CdGa2S4 in Fd-3m by DFT-LDA -> theoretical largest spacing between adjacent energy levels near the Fermi level 1.151 eV, theoretical energy of the lowest unoccupied state relative to the highest occupied state 1.151 eV [experimental value: CdGa2S4 (I-4): band gap = 3.44 eV]